CdSb2O4 in P42/mbc by HSE06 → volume 18.2 Å³ per atom
Sc5Ti4N7 in C2/m by r2SCAN → volume 12.0 Å³ per atom
kagome FeSn by r2SCAN → volume 18.3 Å³ per atom; vs measured: volume = 18.15 Å³/atom (diffraction)
Mn4(OH)9F7·H2O in P1 by HSE06 → computed VBM–CBM gap 2.73 eV
Ba4Sr3IClF12 in P-6, (10-10)-oriented surface by r2SCAN → E_surf 0.43 J/m2
Mg47Zn6OsN36 in P-6 by HSE06 → computed VBM–CBM gap 1.24 eV
Ca4BiO6 in R3 by r²SCAN+rVV10 → modulus of elasticity in shear 17 GPa, modulus of elasticity 46 GPa
NaAg in Fm-3m by r²SCAN+rVV10 → density 4.15 g/cm3, cohesive energy of the solid 1.79 eV atom⁻¹, N(EF) 0.223 per eV per atom
KNbN2 in P4_12_12 by r2SCAN → density 3.57 g/cm3, energy relative to competing phases -234 meV/atom, cohesive energy of the solid 5.22 eV atom⁻¹
LiMgInTeO6 in Pna21 by r²SCAN+rVV10 → formation energy from the elements -1.93 eV atom⁻¹
Ni11OsP4 in P1, (1-10)-oriented surface, spin-unpolarized by r2SCAN → E_surf 1.85 J/m2
Sc3Ti5SbO16 in C2/m by r2SCAN → total magnetic moment per atom 0.00 μB/atom
AlZr3Si2Se2S in Pmmn by r2SCAN → formation energy from the elements -1.19 eV atom⁻¹
Sc6HfNb5O24 in P-1 by r2SCAN → density 5.10 g/cm3, energy relative to competing phases 46 meV/atom, cohesive energy of the solid 6.97 eV atom⁻¹
Ba7Co2Ta3Nb2O21 in R-3m by r2SCAN → formation energy from the elements -3.02 eV atom⁻¹
V2O5 in I4/m by r²SCAN+D4 → formation energy from the elements -2.46 eV atom⁻¹; vs measured: V2O5 (Pmmn): formation enthalpy = -1551 kJ/mol (powder, 298 K, standard enthalpy quoted from the CRC Handbook)